First-principles data

Calculations on cubic tin dioxide in #205 with r2SCAN yield a volume per atom of 11.1 Å³ per atom. Experimentally, SnO2 (P42/mnm) has a volume of 11.92 Å³/atom (diffraction).

Calculations on tetragonal CuHg$_2$AlS$_4$ in #82 (temperature: 600, bands: hse06, carriers: holes, doping: 19) with perturbation theory (r²SCAN) yield a high-frequency dielectric constant used as input to AMSET of 8.4.

With r2SCAN, we obtain for LiInS2 in Pna21 a volume per atom of 22.9 Å³ per atom. Measurements on LiInS2 (Pna21) find a volume of 22.43 Å³/atom (diffraction).

Calculations on CaWO4 in I41/a with r2SCAN yield a density ρ of 6.14 g/cm^3, an energy above the lowest-energy combination of other phases of -130 meV atom⁻¹ and an E$_{coh}$ of 6.43 eV/atom. As measured, it has a density of 6060 kg/m³.

Calculations on orthorhombic Y$_3$Ag$_2$Ga$_9$ in #71 with r2SCAN yield a magnetic moment of 0.00 μB per atom.

With AMSET (on r²SCAN's bands), we obtain for orthorhombic distrontium silicide (Sr$_2$Si) in #62 a μ$_e$ in the photodiode of 147.0 cm²/(V s) and a μ$_p$ in the photodiode of 31.9 cm²/(V s).

With r²SCAN+rVV10, we obtain for the (001) surface of Y4MgS7 in Cm a surface energy γ of 0.90 J/m^2.

With r2SCAN, we obtain for tetragonal Li$_5$Ba$_3$Cd$_2$ in #127 an enthalpy of formation of -0.13 eV/atom.

Calculations on tetragonal ZnIn$_2$SnP$_4$ in #82 (temperature: 600, carriers: electrons, doping: 19) with r2SCAN yield an electron mobility μ$_e$ at 600 K along the second-highest-mobility axis (AMSET) of 599 cm²/(V s), a fraction of electron scattering due to polar phonons in the pure crystal at 600 K of 94 %, an intrinsic electron–polar-phonon scattering rate at 600 K of 21.4 per ps, an AMSET carrier mobility at an n-type doping level of 10¹⁹ cm⁻³ and T = 600 K of 284 cm²/(V s), an electrical conductivity at an electron concentration of 10¹⁹ cm⁻³ and 600 K (AMSET) of 456 S/cm and a (S²σ)_max along the best-performing axis (n-type, T = 600 K, AMSET) of 15.5 μW/(cm K²).

Calculations on tavorite-type vanadium fluorophosphate with r²SCAN+rVV10 (remark: the magnetic order is undecided) yield a magnetic moment of 0.14 μB per atom.

Calculations on Nb$_2$AlC MAX phase with r2SCAN yield a middle principal plasma frequency normalised by the highest of 1, a flat-surface solar absorptance of 48 %, a visible light transmittance of a film 10 nm thick of 31 %, a plasmonic quality factor −ε$_1$/ε$_2$ at 633 nm of 0.00, a R at 633 nm of 49 % and a ΔR between polarizations at 633 nm of 3 points.

Calculations on brownmillerite-type Sr$_2$MnGaO$_5$ with r2SCAN yield a max. atomic moment of 3.14 Bohr magnetons, a magnetization of 0.00 T and a ferromagnetic stabilization energy relative to the lowest competing magnetic order of -54 meV per magnetic atom. Measurements on it find an ordered moment of 3.16 μB (for Mn, neutron powder diffraction).

Calculations on LiScSeS in P3m1 with r2SCAN yield an enthalpy of formation of -1.90 eV/atom.

Calculations on trigonal Mn$_4$Fe$_2$Ga$_3$ in #164 (u: 3.0, j: 0.3, double counting: fixed, bands: r2scan, kelvin: 600, wavelength: 5000) with r²SCAN+DMFT at 600 K with U = 3 eV, J = 0.3 eV and a fixed double counting, paramagnetic, from the conductivity under 0.5 eV yield a DMFT plasma frequency from the optical conductivity below 0.5 eV of 4.39 eV.

With r2SCAN, we obtain for the (010) surface of Sc2AsSe in Imma a surface energy γ of 0.62 J/m^2.

With r2SCAN, we obtain for tetragonal GdTaSi in #139 a volume per atom of 21.0 Å³ per atom.